Computed values

## LaLiO2 in P3m1
HSE06 results
calculated least direct gap: 5.72 eV

## MnTe3Zr in R-3
r2SCAN+rVV10 results
largest atomic moment: 4.32 μB
magnetisation: 0.00 T
lead of parallel spins over the best other order: -34 meV per magnetic atom

## HgIn2S3Se in P21/m
r2SCAN+rVV10 results
density: 5.61 g/cm³
energy above competing phases: 44 meV/atom
cohesive energy: 3.16 eV/atom

## HfTaSi in P4/nmm
r2SCAN results
volume: 17.7 Å³/atom

## Cs2TlBiCl6 in Fm-3m
r2SCAN+rVV10 results
bulk modulus: 21 GPa

## Au3CsO2 in P-3m1
r2SCAN results
calculated band gap: 2.25 eV

## AlFLiO4P in P-1
r2SCAN results
formation energy: -2.98 eV/atom

## CoAlSi in Pnma
r2SCAN results
net magnetic moment: 0.07 μB/atom

## CuNiS4W in P-42c
r2SCAN results
volume: 22.5 Å³/atom

## CoGeLa2Sb in P4/nmm
r2SCAN results
volume: 27.6 Å³/atom

## CdO4Tc2 in Fd-3m
r2SCAN results
largest atomic moment: 1.31 μB
magnetisation: 0.53 T
size of the spin polarisation at Fermi level: 98 %
lead of parallel spins over the best other order: 42 meV per magnetic atom

## LiMnPO4 (lithium manganese(II) phosphate) in Pc
r2SCAN+U results
net magnetic moment: 0.00 μB/atom

## Cl4MoRb2 in P4/mmm
r2SCAN+U+rVV10 results
net magnetic moment: 0.00 μB/atom

## GaLaZn in P63mc
r2SCAN results
bulk modulus: 66 GPa

## B2 germanium(II) telluride
r2SCAN+D4 results
volume: 24.7 Å³/atom
experiment: GeTe (Fm-3m): volume = 27.16 Å³/atom (diffraction)

## In4Sr in R-3m
r2SCAN results
density: 5.48 g/cm³
energy above competing phases: 136 meV/atom
cohesive energy: 2.55 eV/atom
states at Fermi level: 0.06 per eV per atom

## V5Sb4 in I4/m
r2SCAN results
calculated band gap: 0.00 eV

## NSnTi2 in R-3m
r2SCAN results
formation energy: -1.12 eV/atom

## ErGa4Mo2 in I4/mmm
r2SCAN results
remark: 4f moments left out
net magnetic moment: 0.00 μB/atom

## Cs3NbO6 in C2
r2SCAN results
net magnetic moment: 0.00 μB/atom

## IO6Rb5 in Cm
r2SCAN results
calculated band gap: 2.23 eV

## Eu2MgH2O2 in I4/mmm
r2SCAN+U, with Eu²⁺ and U = 5 eV results
position of the lowest empty 4f level by r2SCAN+U: 11.6 eV
position of the highest filled 4f level by r2SCAN+U: 1.2 eV

## Co2O5Sr2 in P4/nbm
r2SCAN+U results
formation energy: -2.06 eV/atom

## RuI3 (ruthenium triiodide) in Pmmn
r2SCAN+rVV10 results
density: 6.05 g/cm³
energy above competing phases: 5 meV/atom
cohesive energy: 2.90 eV/atom
experiment: RuI3 (hexagonal, P63/mcm): density = 6 g/cm³ (298 K)